Task: estimate the PBEsol result for ordered Ge0.375Si0.625 [Cm] (+1.5% strain along the [100] axis, no transverse cell relaxation).
Answer: frequency of the lowest Γ-point optical mode (negative values denote imaginary frequencies) 77.10 cm^-1

Task: estimate the LDA result for Ca2AsVO6 [I4/m].
Answer: density of states within about 0.2 eV of the Fermi energy 0.142 states/eV per atom and maximum site-projected spin moment 0.000 μ_B

Task: estimate the LDA result for spinel CdAl2O4 [Fd-3m] (-0.8% uniaxial strain along [001]).
Answer: theoretical lowest direct bandgap 2.847 eV

Q: What does PET-OMat-S (machine-learned potential) give for CaMn3Te4 [P-3m1] (remark: not the ground state)?
A: The atomic volume is 25.8 Å3/atom.

Q: What does PBEsol+D3(BJ) give for BiSbTe3 [Cm]?
A: The E_rel (reference: C2/m ordering, 56% unlike pairs) is 1.017 meV per atom.

Task: estimate the HSE06 result for a sheet of ordered W0.5Mo0.5Se1.5Te0.5.
Answer: theoretical band gap Eg 1.84 eV

Experimentally, TiCo2Al (L2_1, Fm-3m) has a saturation moment per atom of 0.177 μB.
Q: What does PBE give for TiCo2Al [P4/mmm]?
A: The net magnetization is 0.21 μ_B/atom.

Task: estimate the r²SCAN result for ordered Ga0.5Al0.5P [R3m].
Answer: hole conductivity effective mass (directional harmonic mean) 0.282 m0

Task: estimate the SevenNet-0 (machine-learned potential) result for La5YO9 [R3].
Answer: frequency of the lowest Γ-point optical mode (negative values denote imaginary frequencies) 62.36 cm^-1

Q: What does PBEsol give for PdPtSi [P-62m]?
A: The theoretical density is 12.86 g/cm³, the average nearest-neighbor distance is 2.439 Å, the a-axis lattice constant is 6.415 Å, the unit-cell edge length c is 3.584 Å and the average nearest-neighbor distance at the 4-coordinate Pt site is 2.429 Å.

Task: estimate the PBE result for Y3Ti3Al2C2 [P4mm] (+1.5% biaxial strain in the (100) plane).
Answer: density of states within about 0.2 eV of the Fermi energy 0.718 states/eV per atom, strain energy 5.146 meV per atom and average in-plane stress (tensile positive) 2.871 GPa

Task: estimate the PBE result for Mg5S4Se [R3m].
Answer: frequency of the lowest Γ-point optical mode (negative values denote imaginary frequencies) 43.35 cm^-1

Task: estimate the PBEsol result for ordered Mg0.375Zn0.25Cd0.375Se [Pm].
Answer: hole conductivity effective mass (directional harmonic mean) 0.310 m0

Task: estimate the PBE result for ordered AlP0.2As0.4Sb0.4 [Cm] (+1.2% [001] uniaxial strain).
Answer: longest Sb bond length in the first coordination shell 2.697 Å and ⟨ε⊥⟩ -0.235 %

Task: estimate the LDA result for ordered MnSe0.75Te0.25 [Pmm2].
Answer: theoretical band gap Eg 0.00 eV

Q: What does PBEsol give for Sc4Ga3N7 [C2/m] (remark: without LO-TO splitting)?
A: The highest optical phonon frequency at Γ is 689 cm^-1.

Task: estimate the r2SCAN+rVV10 result for Mo3ReS8 [Imm2] (remark: doubtful: it includes the strain energy of another functional's geometry).
Answer: formation energy from the elements -0.89 eV per atom

Task: estimate the PBE result for PtCrO2 [C2/m] (+3% [001] uniaxial strain).
Answer: atomic volume 11.4 Å3/atom

Task: estimate the CHGNet 0.3.0 (machine-learned potential) result for CeTe [Fm-3m] ((001) plane strained biaxially by +1.5%, remaining dimensions unchanged).
Answer: strain energy 5.445 meV per atom and average in-plane stress (tensile positive) 1.674 GPa

Task: estimate the r2SCAN+rVV10 result for ordered InSe0.5S0.5 [Pnma].
Answer: CBM effective mass 0.15 m0

Experiment gives ZrC (Fm-3m) a volume of 12.98 Å³/atom (298 K, diffraction).
Task: estimate the PBE result for rock-salt ZrC [Fm-3m].
Answer: atomic volume 13.1 Å3/atom

Q: What does PBE give for WCr3N4 [P-6m2] (remark: doubtful)?
A: The atomic volume is 8.8 Å3/atom.

Q: What does PBE give for In3GaP2As2 [Cm] (+0.8% biaxial strain in the (010) plane)?
A: The a-axis lattice constant is 14.07 Å, the lattice constant b is 4.184 Å, the unit-cell edge length c is 7.381 Å, the theoretical density is 4.856 g/cm³, the average nearest-neighbor distance is 2.533 Å and the smallest first-neighbour distance of arsenic is 2.535 Å.

Q: What does PBEsol give for HfZrO4 [P-4m2] (+1% uniaxial strain along [110])?
A: The a-axis lattice constant is 3.583 Å, the unit-cell edge length c is 5.147 Å, the theoretical density is 8.389 g/cm³, the average nearest-neighbor distance is 2.070 Å, the smallest first-neighbour distance of zirconium is 2.076 Å and the longest Zr bond length in the first coordination shell is 2.076 Å.

Q: What does PET-OMat-S+D3(BJ) (machine-learned potential) give for Ga3NSe3 [P-62m] (under an applied pressure of 4.5 GPa)?
A: The atomic volume is 21.9 Å3/atom.

Q: What does r²SCAN give for MgIn2HfO6 [P-3m1] (+2.25% strain along the [11-20] axis, no transverse cell relaxation) (remark: doubtful)?
A: The hole conductivity effective mass (directional harmonic mean) is 2.068 m0.

Q: What does PBE give for zinc-blende SiGe [F-43m] (+1% biaxial strain in the (001) plane)?
A: The strain energy is 1.927 meV per atom and the average in-plane stress (tensile positive) is 1.383 GPa.

Task: estimate the HSE06@PBE result for InLi3H8N4 [I-4].
Answer: theoretical lowest direct bandgap 2.084 eV

In the lab, SiO2 (phase not stated) shows an electronic permittivity of 2.37.
Task: estimate the PBEsol result for β-cristobalite SiO2 [I-42d].
Answer: mean high-frequency relative permittivity 2.218

Task: estimate the optB88-vdW result for a sheet of ordered Mo0.5W0.5Te2 (both in-plane lattice constants changed by +1.5%).
Answer: strain energy 5.507 meV per atom and average in-plane stress (tensile positive) 1.527 N/m

Task: estimate the PBE result for ordered Si0.5Ge0.5C7 [Imm2].
Answer: theoretical band gap Eg 1.55 eV

Task: estimate the PET-OMat-S (machine-learned potential) result for ordered In0.75Ga0.25 [Cmmm] ((100) in-plane biaxial strain of -4.5%).
Answer: atomic volume 24.9 Å3/atom